SrRhGa3 in I4mm by r2SCAN meta-GGA => crystallographic density D_x 6.575 g cm⁻³, avg. NN distance r_NN 2.635 Å, lattice parameter a 4.366 Å, unit cell dimension c 10.59 Å, average distance from the Rh site to its 5 nearest neighbors 2.487 Å
yttrium gallium aluminum nitride (YGaAlN3) in P6_3mc, no. 186 by r2SCAN meta-GGA => crystallographic density D_x 4.779 g cm⁻³, avg. NN distance r_NN 1.964 Å, lattice parameter a 3.337 Å, unit cell dimension c 16.41 Å, average distance from the Y site to its 4 nearest neighbors 2.187 Å
ruthenium nickel silicide (RuNi3Si8) in Pm-3m, no. 221, +0.8% (001) biaxial strain by r2SCAN meta-GGA => crystallographic density D_x 5.146 g cm⁻³, avg. NN distance r_NN 2.350 Å, shortest Ru nearest-neighbour distance 2.405 Å, longest Ru–X distance (X = first-shell neighbor) 2.405 Å, (001) out-of-plane strain -1.142 %
TiCu2Ir in Pmm2 by r2SCAN meta-GGA => crystallographic density D_x 11.37 g cm⁻³, avg. NN distance r_NN 2.554 Å, lattice parameter a 2.867 Å, b lattice parameter 3.499 Å, unit cell dimension c 5.349 Å, average distance from the Ir site to its 13 nearest neighbors 2.749 Å
K2MgGeSe2S2 in C2 by r2SCAN meta-GGA => crystallographic density D_x 3.218 g cm⁻³, avg. NN distance r_NN 2.561 Å, lattice parameter a 10.21 Å, b lattice parameter 7.929 Å, unit cell dimension c 6.534 Å, interaxial angle β in the conventional cell 129.2 °
indium zinc rhodium oxide (InZnRhO4) in Imma, no. 74 by HSE06 hybrid DFT => crystallographic density D_x 6.982 g cm⁻³, avg. NN distance r_NN 2.032 Å, lattice parameter a 6.125 Å, b lattice parameter 6.208 Å, unit cell dimension c 8.683 Å, average nearest-neighbor distance around In (CN = 6) 2.149 Å
In3AlAsSb3 in R3m by r2SCAN meta-GGA => crystallographic density D_x 5.260 g cm⁻³, avg. NN distance r_NN 2.704 Å, lattice parameter a 4.490 Å, unit cell dimension c 44.03 Å, average distance from the Al site to its 4 nearest neighbors 2.707 Å
LaIrSb in I41md by r2SCAN meta-GGA => crystallographic density D_x 9.942 g cm⁻³, avg. NN distance r_NN 2.808 Å, lattice parameter a 4.287 Å, unit cell dimension c 16.47 Å, average distance from the Ir site to its 3 nearest neighbors 2.617 Å
magnesium cadmium zinc selenide (MgCd4ZnSe6) in P3m1, no. 156 by r2SCAN meta-GGA => crystallographic density D_x 5.118 g cm⁻³, avg. NN distance r_NN 2.585 Å, lattice parameter a 4.256 Å, unit cell dimension c 20.96 Å, average distance from the Se site to its 4 nearest neighbors 2.612 Å
hafnium tin zirconium carbide (HfSn3Zr4C2) in Fmmm, no. 69 by r2SCAN meta-GGA => crystallographic density D_x 7.702 g cm⁻³, avg. NN distance r_NN 2.440 Å, lattice parameter a 8.663 Å, b lattice parameter 8.948 Å, unit cell dimension c 10.27 Å, average distance from the C site to its 6 nearest neighbors 2.324 Å
Au3H3La3P2Sb in R3, no. 146 by HSE06 hybrid DFT => crystallographic density D_x 8.801 g cm⁻³, avg. NN distance r_NN 2.178 Å, lattice parameter a 7.511 Å, unit cell dimension c 13.84 Å, average distance from the P site to its 3 nearest neighbors 2.487 Å
Ru-Ni-Al compound RuNiAl2 in Cmmm, no. 65 by r2SCAN meta-GGA => crystallographic density D_x 7.083 g cm⁻³, avg. NN distance r_NN 2.508 Å, lattice parameter a 5.739 Å, b lattice parameter 11.55 Å, unit cell dimension c 3.024 Å, average distance from the Ni site to its 8 nearest neighbors 2.536 Å
Hg7Se6Te in R3m, no. 160 by r2SCAN meta-GGA => crystallographic density D_x 7.830 g cm⁻³, avg. NN distance r_NN 2.685 Å, lattice parameter a 4.412 Å, unit cell dimension c 75.67 Å, average distance from the Hg site to its 4 nearest neighbors 2.703 Å
BaAg2O2 in I41/amd by HSE06 hybrid DFT => crystallographic density D_x 6.787 g cm⁻³, avg. NN distance r_NN 2.173 Å, lattice parameter a 5.930 Å, unit cell dimension c 10.72 Å, average nearest-neighbor distance around Ag (CN = 2) 2.074 Å
hafnium niobium molybdenum oxide (HfNb2MoO6) in R3, no. 146 by r2SCAN meta-GGA => crystallographic density D_x 7.774 g cm⁻³, avg. NN distance r_NN 2.091 Å, average distance from the Nb site to its 6 nearest neighbors 2.144 Å
OsPSb in Pmn21 by r2SCAN meta-GGA => crystallographic density D_x 10.50 g cm⁻³, avg. NN distance r_NN 2.439 Å, lattice parameter a 3.095 Å, b lattice parameter 5.555 Å, unit cell dimension c 6.311 Å, average distance from the P site to its 4 nearest neighbors 2.423 Å
YNiSiN in P4/nmm by r2SCAN meta-GGA => crystallographic density D_x 5.817 g cm⁻³, avg. NN distance r_NN 2.012 Å, lattice parameter a 3.634 Å, unit cell dimension c 8.201 Å, average distance from the Y site to its 5 nearest neighbors 2.523 Å
Zr2Pd2AlSb in I-42d by HSE06 hybrid DFT => crystallographic density D_x 7.369 g cm⁻³, avg. NN distance r_NN 2.672 Å, lattice parameter a 6.257 Å, unit cell dimension c 12.53 Å, average distance from the Pd site to its 8 nearest neighbors 2.710 Å
L12 CdPt3, -1.6% (001) biaxial strain by r2SCAN meta-GGA => crystallographic density D_x 18.23 g cm⁻³, avg. NN distance r_NN 2.786 Å, shortest Pt nearest-neighbour distance 2.786 Å, longest Pt–X distance (X = first-shell neighbor) 2.841 Å, (001) out-of-plane strain 2.257 %
LiYS2 in R-3m by r2SCAN meta-GGA => crystallographic density D_x 3.252 g cm⁻³, avg. NN distance r_NN 2.734 Å, lattice parameter a 3.909 Å, unit cell dimension c 18.52 Å, average distance from the Li site to its 6 nearest neighbors 2.735 Å [experimental value: a = 3.898, c = 18.56 Å]
Mo-Cu-Ni compound MoCuNi2 in I-4m2, no. 119 by r2SCAN meta-GGA => crystallographic density D_x 9.652 g cm⁻³, avg. NN distance r_NN 2.530 Å, lattice parameter a 3.578 Å, unit cell dimension c 7.441 Å, average distance from the Cu site to its 12 nearest neighbors 2.564 Å
Mg-Cu-Ga compound MgCuGa in I4mm, no. 107 by r2SCAN meta-GGA => crystallographic density D_x 5.586 g cm⁻³, avg. NN distance r_NN 2.618 Å, lattice parameter a 3.144 Å, unit cell dimension c 9.478 Å, average distance from the Cu site to its 14 nearest neighbors 2.889 Å
AgGeLaMgSi in C222_1, no. 20 by r2SCAN meta-GGA => crystallographic density D_x 5.895 g cm⁻³, avg. NN distance r_NN 2.687 Å, lattice parameter a 6.118 Å, b lattice parameter 11.20 Å, unit cell dimension c 6.114 Å, average nearest-neighbor distance around Si (CN = 5) 2.605 Å
sodium beryllium antimonide (NaBeSb) in P4/nmm, no. 129 by r2SCAN meta-GGA => crystallographic density D_x 3.984 g cm⁻³, avg. NN distance r_NN 2.761 Å, lattice parameter a 4.208 Å, unit cell dimension c 7.237 Å, average distance from the Sb site to its 4 nearest neighbors 2.568 Å [experimental value: NaBeSb (Ni2In type, P63/mmc): density 3.71 g/cm³ (directly measured density)]
Mn-Pd-Ni compound Mn4Pd3Ni in P4/mmm, no. 123 by r2SCAN meta-GGA => crystallographic density D_x 8.634 g cm⁻³, avg. NN distance r_NN 2.643 Å, lattice parameter a 2.953 Å, unit cell dimension c 13.18 Å, average distance from the Pd site to its 8 nearest neighbors 2.696 Å
calcium zinc mercury arsenide (Ca4Zn3HgAs4) in P1, no. 1 by r2SCAN meta-GGA => crystallographic density D_x 5.055 g cm⁻³, avg. NN distance r_NN 2.687 Å, lattice parameter a 5.492 Å, b lattice parameter 7.878 Å, unit cell dimension c 7.888 Å, average nearest-neighbor distance around Zn (CN = 4) 2.603 Å
In3AlSbP3 in Pmm2 by r2SCAN meta-GGA => crystallographic density D_x 4.592 g cm⁻³, avg. NN distance r_NN 2.501 Å, lattice parameter a 4.229 Å, b lattice parameter 8.383 Å, unit cell dimension c 5.978 Å, average distance from the Sb site to its 4 nearest neighbors 2.705 Å
Ga3SeS2 in P-1 by r2SCAN+D3(BJ) => crystallographic density D_x 4.306 g cm⁻³, avg. NN distance r_NN 2.352 Å, lattice parameter a 6.312 Å, b lattice parameter 6.313 Å, unit cell dimension c 8.157 Å, average nearest-neighbor distance around S (CN = 3) 2.334 Å
indium gallium aluminum arsenide (InGaAlAs3) in Cc, no. 9 by r2SCAN meta-GGA => crystallographic density D_x 4.921 g cm⁻³, avg. NN distance r_NN 2.481 Å, lattice parameter a 7.116 Å, b lattice parameter 12.34 Å, unit cell dimension c 7.112 Å, interaxial angle β in the conventional cell 109.4 °
Mg2B2C in C2/m by GGA-PBEsol => crystallographic density D_x 2.085 g cm⁻³, avg. NN distance r_NN 1.821 Å, lattice parameter a 4.784 Å, b lattice parameter 4.787 Å, unit cell dimension c 6.139 Å, interaxial angle β in the conventional cell 111.3 °
lanthanum copper aluminum silicide (LaCuAlSi2) in I4mm, no. 107 by r2SCAN meta-GGA => crystallographic density D_x 5.152 g cm⁻³, avg. NN distance r_NN 2.594 Å, lattice parameter a 4.347 Å, unit cell dimension c 9.740 Å, average distance from the Cu site to its 5 nearest neighbors 2.429 Å
magnesium gold nitride (Mg2AuN) in R-3m, no. 166 by r2SCAN meta-GGA => crystallographic density D_x 7.487 g cm⁻³, avg. NN distance r_NN 2.307 Å, lattice parameter a 3.192 Å, unit cell dimension c 19.58 Å, average distance from the Mg site to its 3 nearest neighbors 2.111 Å